First-principles data

* orthorhombic Li2NiO2: DFT (r2SCAN) magnetization M 0.00 μ_B/atom
* inverse trirutile Mn2TeO6 in P4_2/mnm, tetragonal: DFT (r2SCAN) magnetization M 0.00 μ_B/atom
* Zn2CoTeO6 in C2/c, monoclinic: r²SCAN+U (remark: the magnetic order is undecided) magnetization M 0.00 μ_B/atom
* MnGaGe in P4/nmm, tetragonal: r²SCAN+rVV10 magnetization M 0.00 μ_B/atom; vs measured: saturation moment per atom = 0.5533 μB (4.2 K, saturation magnetization)
* CaGa2O4 in P21/c: DFT (r2SCAN) magnetization M 0.00 μ_B/atom
* Y5Pb3 in P6_3/mcm, hexagonal: revTPSS magnetization M 0.00 μ_B/atom
* BaYZn3GaO7 in P6_3mc, hexagonal: DFT (r2SCAN) magnetization M 0.00 μ_B/atom
* GaTi8N4 in I4/m, tetragonal: DFT (LDA) magnetization M 0.00 μ_B/atom
* K2MgCl4 in I4/mmm, tetragonal: DFT (r2SCAN) magnetization M 0.00 μ_B/atom
* Co2SiO4 (cobalt(II) orthosilicate) in Imma, orthorhombic: r²SCAN+U magnetization M 0.00 μ_B/atom
* Fe6GeSi in P4/mmm: DFT (r2SCAN) magnetization M 1.80 μ_B/atom
* CuMg2GaS4 in Pmn21: DFT (r2SCAN) magnetization M 0.00 μ_B/atom